Calculated properties

Task: estimate the WC result for O2 Si1 in P1, No. 1.
Answer: theoretical band gap 5.8 eV
As measured, O2 Si1 (amorphous, fused silica) has a band gap of 9.0 eV (298 K).

Q: What does DFT (PBE) give for Ge2 Mn1 Mo1 in P2₁, No. 4 (biaxially strained by -1% in the (001) plane)?
A: The magnetic moment per atom is 0.6 μB/atom.

Task: estimate the MACE-MPA-0 (machine-learned potential) result for La2 Ni1 Sb4 Zn1 in P-4m2, No. 115 (remark: without LO-TO splitting).
Answer: highest optical phonon frequency at Γ 172 cm^-1

Q: What does DFT (PBEsol) give for Ni2 Pt1 Si6 in I4/mmm, No. 139 (at 4.5 GPa)?
A: The DOS near EF (about ±0.2 eV) is 0.282 states/eV per atom.

Task: estimate the DFT (PBE) result for Al1 In1 Se3 in P6₃/mmc, No. 194 (at 6 GPa) (remark: doubtful: the gap is so narrow that the bands may be crossed or inverted).
Answer: theoretical band gap 0.1 eV

Task: estimate the PET-OMAD-S (machine-learned potential) result for B2 PdAl (at 20 GPa) (remark: without LO-TO splitting).
Answer: highest optical phonon frequency at Γ 303 cm^-1

Task: estimate the DFT (PBEsol) result for Al2 Ni1 Rh1 in P4/mmm, No. 123.
Answer: volume 12 Å3/atom

Q: What does DFT (PBEsol) give for Al1 Ga1 Sb2 in R3m, No. 160 (shear strain of +3.38% between the [1-100] and [11-20] directions)?
A: The theoretical band gap is 0.2 eV.

Q: What does LAK give for Ru2B3 in P63/mmc (remark: doubtful: it includes the strain energy of another functional's geometry)?
A: The E_f is -0.3 eV per atom.

Task: estimate the DFT (PBE) result for As2 Ge1 S1 Te3 in Imm2, No. 44 (at 3 GPa).
Answer: unit-cell parameter a 5.614 Å, unit cell dimension b 5.632 Å, c-axis lattice parameter 11.48 Å, density ρ 5.833 g cm⁻³, mean distance to the closest neighbouring atom 2.568 Å and shortest S nearest-neighbour distance 2.346 Å

Q: What does hybrid DFT (HSE06) give for O6 Ru1 Sn1 Sr2 in P4/mmm, No. 123 (at 5 GPa)?
A: The magnetic moment per atom is 0.2 μB/atom.

Task: estimate the BLYP+D3(BJ) result for Cu2 Ga1 In1 O4 in P-6m2, No. 187 (+1.5% uniaxial deformation along [0001], cell otherwise fixed).
Answer: theoretical direct gap Eg,dir 0.674 eV

Task: estimate the DFT (PBEsol) result for Co1 Fe6 Pt1 in P4/mmm, No. 123.
Answer: elastic constant C13 187.8 GPa, elastic constant C33 284.7 GPa, elastic constant C44 133.0 GPa, highest spin moment of any atom 2.692 μ_B, isotropic Poisson ratio (VRH) 0.317 and longitudinal wave velocity of the polycrystalline aggregate 5.691 km/s

Task: estimate the DFT (PBE) result for Ga3 O6 Y1 in R3, No. 146 (biaxially strained by -1% in the (0001) plane).
Answer: unit-cell parameter a 5.196 Å, c-axis lattice parameter 14.04 Å, density ρ 5.979 g cm⁻³, mean distance to the closest neighbouring atom 1.975 Å, shortest Y nearest-neighbour distance 2.175 Å and longest Y–neighbour distance in the first coordination sphere 2.385 Å

Q: What does PW91 give for Mg2 Ni3 P1 in R-3m, No. 166?
A: The DOS near EF (about ±0.2 eV) is 0.521 states/eV per atom.

Q: What does DFT (r2SCAN) give for Cs2 Fe2 In2 O7 in P-31m, No. 162?
A: The highest spin moment of any atom is 4.130 μ_B.

Q: What does DFT (LDA) give for Hf1 O8 Ti3 in P2/m, No. 10?
A: The theoretical direct gap Eg,dir is 2.001 eV.

Task: estimate the DFT (PBEsol) result for Sr2MnFeO6 in P4/mmm.
Answer: magnetic moment per atom 0.7 μB/atom

Task: estimate the DFT (PBE) result for a sheet of CoCrS2Br2 (remark: doubtful).
Answer: work function Φ 5.7 eV

Task: estimate the rev-vdW-DF2 result for Ge2 Sb1 Sc1 Te5 in P3m1, No. 156 (biaxially strained by -0.75% in the (0001) plane).
Answer: out-of-plane strain ε⊥ for the (0001) orientation 0.587 %

Q: What does rev-vdW-DF2 give for C1 Ge1 Si2 in P3m1, No. 156?
A: The DOS near EF (about ±0.2 eV) is 0.154 states/eV per atom.

Q: What does DFT (LDA) give for Al1 N1 in Fm-3m, No. 225 (using the TiN cell parameters)?
A: The K0 is 159 GPa.
In experiments on Al1 N1 (rock-salt, Fm-3m), the bulk modulus is 221 GPa (high-pressure phase, zero-pressure value, energy-dispersive XRD).

Q: What does DFT (PBE) give for Ga3 In1 P3 Sb1 in Pmm2, No. 25?
A: The unit-cell parameter a is 4.061 Å, the unit cell dimension b is 8.249 Å, the c-axis lattice parameter is 5.767 Å, the density ρ is 4.630 g cm⁻³, the mean distance to the closest neighbouring atom is 2.455 Å and the shortest P nearest-neighbour distance is 2.392 Å.

Task: estimate the DFT (PBE) result for Pr3CoGe2 in Pnma.
Answer: unit-cell parameter a 12.04 Å, unit cell dimension b 4.265 Å and c-axis lattice parameter 11.66 Å
In the lab, it shows a = 11.942, b = 4.293, c = 11.418 Å (polycrystal, 300 K, powder X-ray diffraction, on the paper's own axes).

Task: estimate the DFT (PBE) result for delta-WN in P-6m2.
Answer: K0 376 GPa
Measurements on it find a bulk modulus of 383 GPa.

Q: What does PET-OMat-S (machine-learned potential) give for Co3 Ga1 N1 in Pm-3m, No. 221 (remark: without LO-TO splitting)?
A: The highest optical phonon frequency at Γ is 580 cm^-1.

Task: estimate the DFT (PBE) result for C2 Si1 Ta1 Ti2 in P6₃mc, No. 186 (biaxially strained by +0.75% in the (0001) plane).
Answer: DOS near EF (about ±0.4 eV) 0.324 states/eV per atom and half-trace of the in-plane stress tensor (compression negative) 2.334 GPa

Q: What does PBE+U give for Cs1 F9 K2 Ni3 in R-3m, No. 166?
A: The magnetic moment per atom is 0.1 μB/atom.

Task: estimate the DFT (r2SCAN) result for rutile TiO₂ in P4₂/mnm, No. 136 (+1.5% uniaxial deformation along [001], cell otherwise fixed) (remark: doubtful: it includes the strain energy of another functional's geometry).
Answer: E_strain 0.932 meV per atom

Task: estimate the PET-OMAD-S+D3(BJ) (machine-learned potential) result for wurtzite ZnSe in P6₃mc, No. 186 (under biaxial strain of +3% in the (0001) plane, other dimensions fixed).
Answer: E_strain 18.50 meV per atom and half-trace of the in-plane stress tensor (compression negative) 4.212 GPa

Task: estimate the MACE-MPA-0 (machine-learned potential) result for Ir1 O4 Rh1 in Pmn2₁, No. 31 (+2.25% uniaxial deformation along [100], cell otherwise fixed).
Answer: E_strain 7.758 meV per atom and uniaxial tensile stress (negative in compression) 9.801 GPa

Q: What does DFT (PBEsol) give for HfZr3C3N in R3m?
A: The volume is 12 Å3/atom.